First-principles data

Within HSEsol, monoclinic Sn5CdS6 (Pm) (+1.5% biaxial strain in the (010) plane) is found to have a theoretical lowest direct band-gap energy E_dir of 1.238 eV.
Within HSE06@PBE, InAl2N3 (I-4m2) is found to have a theoretical lowest direct band-gap energy E_dir of 2.914 eV.
tetragonal ordered AlP0.4As0.6 (I-4m2) (+2% uniaxial strain along [100]) was studied in DFT-HSE06, where its theoretical lowest direct band-gap energy E_dir equals 2.158 eV.
Within B3PW91, trigonal sulfur (P3_121) is found to have a theoretical lowest direct band-gap energy E_dir of 4.027 eV.
Within GW (G₀W₀@PBE), ScCu2AlO4 (P-3m1) is found to have a theoretical lowest direct band-gap energy E_dir of 3.420 eV.
trigonal ordered SnS0.5Se1.5 (P3m1) (-1% biaxial strain in the (0001) plane) was studied in HSE06@PBE, where its theoretical lowest direct band-gap energy E_dir equals 1.528 eV.
Within PBE+D3(BJ), orthorhombic ordered Mg0.75Hg0.25O (Cmmm) is found to have a theoretical lowest direct band-gap energy E_dir of 1.221 eV.
Within PBE0, rhombohedral AlScMgO4 (R3m) is found to have a theoretical lowest direct band-gap energy E_dir of 6.626 eV.
Within GW (G₀W₀@PBE), CaTe (F-43m) is found to have a theoretical lowest direct band-gap energy E_dir of 4.445 eV.
Within HSE06@PBE, rhombohedral ordered In0.5Ga0.5N (R3m) (at 1 GPa) is found to have a theoretical lowest direct band-gap energy E_dir of 1.216 eV. When In0.5Ga0.5N (alloy, wurtzite, P63mc) is measured, the band gap is 1.75 eV (film, 295 K, optical absorption).
tetragonal TaInSr2O6 (I4/m) was studied in DFT (LDA), where its theoretical lowest direct band-gap energy E_dir equals 4.120 eV. In the lab, TaInSr2O6 (P21/c) shows a band gap of 3.84 eV (powder, diffuse reflectance).
Within DFT-PBEsol, tetragonal ordered Ge0.75Si0.25 (P-4m2) is found to have a theoretical lowest direct band-gap energy E_dir of 0.571 eV.